Benchmark for CuInO(PO4) (Pnma)

Volume. Calculations give 11.85 Å³/atom with r²SCAN. Measurements give 11.69 Å³/atom (diffraction).